Simulation summary

GeC3Si6 (space group Cm), biaxially strained by -1% in the (001) plane by DFT (PBE) → electronic DOS in a window of about ±0.2 eV centered on the Fermi energy 0.137 states/eV per atom
ScTi2BiO6 (space group R3), on the lattice of ScAl2BiO6 by DFT (PBEsol) → electronic DOS in a window of about ±0.2 eV centered on the Fermi energy 0.559 states/eV per atom, spin polarisation of the electronic states near the Fermi level 34.63 %, largest on-site spin moment 0.560 μB
TiRu3Al6 (space group Amm2) by DFT (PBEsol) → electronic DOS in a window of about ±0.2 eV centered on the Fermi energy 0.425 states/eV per atom
WC-type niobium(III) nitride, pressurized to 6 GPa by AM05 → electronic DOS in a window of about ±0.2 eV centered on the Fermi energy 0.119 states/eV per atom, isotropically averaged Drude plasma energy 1.730 eV, directionally averaged resistivity–mean free path product 54.39 10⁻¹⁶ Ω m², ρλ perpendicular to the c-axis 49.48 10⁻¹⁶ Ω m², ρ_0 × λ (∥ c) 67.86 10⁻¹⁶ Ω m² [experiment: NbN (Fm-3m): plasma energy = 7.17 eV (film, 295 K, Drude-Lorentz fit to published optical spectra)]
B2 NiGa by revPBE → electronic DOS in a window of about ±0.2 eV centered on the Fermi energy 0.462 states/eV per atom, mean Fermi velocity ⟨v_F⟩ 6.928 10⁵ m/s
C15 TaV2, biaxially strained by +2.4% in the (001) plane by DFT (PBE) → electronic DOS in a window of about ±0.2 eV centered on the Fermi energy 1.272 states/eV per atom, elastic strain energy 9.794 meV/atom, mean in-plane stress σ_∥ (positive = tensile) 4.724 GPa
BaIn2Al2 (space group Imm2) by DFT (PBE) → electronic DOS in a window of about ±0.2 eV centered on the Fermi energy 0.267 states/eV per atom
cubic perovskite cadmium metatitanate (space group Pm-3m) by LDA (VWN) (remark: doubtful) → electronic DOS in a window of about ±0.2 eV centered on the Fermi energy 0.030 states/eV per atom